DFT results

Calculations on CdF2 (Fm-3m) (on the lattice of HgF2) with LDA yield an isotropic Poisson ratio (VRH) of 0.353. As measured, unstrained CdF2 (fluorite, Fm-3m) has a Poisson's ratio of 0.358 (295 K, Hill average of single-crystal constants, ultrasonic pulse).
With GW (G0W0 from PBE), we obtain for Al$_2$GaP$_3$ (aluminum gallium phosphide) (Cc) a computed E$_{gap}$ of 2.2 eV.
With r²SCAN, we obtain for the Ni-Cu-In compound NiCu$_7$In$_4$ (P$\bar{3}$m1) (at a pressure of 8 GPa) a relative volume change of -5.561 %.
Calculations on CuGaCl$_4$ (copper gallium chloride) (Cmmm) (at a pressure of 6 GPa) with PBEsol yield a computed minimum direct band gap of 0.371 eV.
Calculations on cristobalite-type BPO$_4$ (ε$_{biax}$ = +2.25% in the (001) plane) with r²SCAN yield a strain perpendicular to the (001) plane of -1.239 %.
With HSE06@PBE, we obtain for CsPbBr$_3$ (cesium lead bromide) (Amm2) (+1.2% [010] uniaxial strain) a computed E$_{gap}$ of 2.3 eV.
Calculations on vacancy-ordered double perovskite caesium hexachloroplatinate with PET-OMat-S (machine-learned potential) yield a longitudinal sound velocity v$_l$ (polycrystalline) of 2.336 km/s, a transverse sound velocity v$_t$ of the polycrystalline aggregate of 1.337 km/s and a θ$_D$ from the mean sound velocity of 138.0 K.
With PBE, we obtain for NiPdEuAs₂ (P4/nmm) (lattice parameters set to EuPdPtAs₂ values) a net magnetization of 1.4 Bohr magnetons per atom.
With GW (G0W0 from PBE), we obtain for TiSiC2 (R3m) a computed minimum direct band gap of 1.936 eV.
Calculations on Ga$_2$AlP$_2$Sb (P3m1) with PBE0 yield a computed minimum direct band gap of 1.080 eV.
With PBE, we obtain for Rh$_2$CoSi$_4$ (rhodium cobalt silicide) (Pnma) a net magnetization of 0.0 Bohr magnetons per atom.
With PW91, we obtain for Fe4As (Pm-3m) (remark: doubtful: it includes the strain energy of another functional's geometry) a formation energy per atom of 1.0 eV atom⁻¹.
Calculations on Co4HfVSi4 (Cmmm) with RPBE yield an electronic density of states near the Fermi level (within about 0.2 eV) of 0.643 states/eV per atom, a degree of spin polarisation around E$_F$ of 20.42 % and a max. atomic spin moment m$_s$ of 1.729 Bohr magnetons.
Calculations on TiO2 (P3221) (-0.8% biaxial strain in the (0001) plane) with PBE0 yield a computed minimum direct band gap of 5.724 eV. In the lab, unstrained TiO2 (anatase, I41/amd) shows a smallest direct gap of 3.5 eV.
Calculations on In$_3$AsSb$_2$ (I$\bar{4}$m2) with rSCAN yield a formation energy per atom of -0.3 eV atom⁻¹.
With PBEsol, we obtain for diamond (C) (ε$_{biax}$ = -1% in the (001) plane) an electron effective mass of 0.39 m_0. As measured, unstrained C (diamond, Fd-3m) has an electron mass of 0.386 m_e (single crystal, conductivity, time-resolved cyclotron resonance).
With PBE, we obtain for NaCl-type ErAs a lattice parameter a of 5.831 Å, a volumetric mass density of 8.116 g cm⁻³, an average nearest-neighbor distance of 2.915 Å and a shortest Er nearest-neighbor distance of 2.915 Å. In experiments on it, a = 5.732 Å.
Calculations on the Ta-Nb-Bi compound TaNbBi$_2$ (Imm2) with PBEsol yield a volume per atom of 22 Å³ per atom.
Calculations on CdHgSeTe (Pmm2) with LDA yield a volume per atom of 30 Å³ per atom.
With PBEsol, we obtain for Ti4IrCu3 (P4/mmm) a formation energy per atom of -0.3 eV atom⁻¹.
Calculations on rock-salt TiN (Fm-3m) (-1.5% uniaxial strain along [001]) with PBEsol yield a volume per atom of 9 Å³ per atom. Measurements on unstrained TiN (Fm-3m) find a volume of 9.49 Å³/atom (diffraction).
With PBEsol, we obtain for Pb2FeNbO6 (P4/mmm) a net magnetization of 0.3 Bohr magnetons per atom.
Calculations on the Ta-Co-Rh-Cu compound Ta$_4$Co$_6$RhCu (Cm) (ε$_{biax}$ = -0.8% in the (100) plane) with SevenNet-l3i5 (machine-learned potential) yield a strain energy per atom of 1.485 meV per atom and an average in-plane stress (tensile positive) of -2.285 GPa.
With PBE, we obtain for TaNbMo$_2$P$_4$ (tantalum niobium molybdenum phosphide) (Imm2) (ε$_{biax}$ = +1.6% in the (100) plane) an electronic density of states near the Fermi level (within about 0.2 eV) of 0.506 states/eV per atom, a strain energy per atom of 9.362 meV per atom and an average in-plane stress (tensile positive) of 6.246 GPa.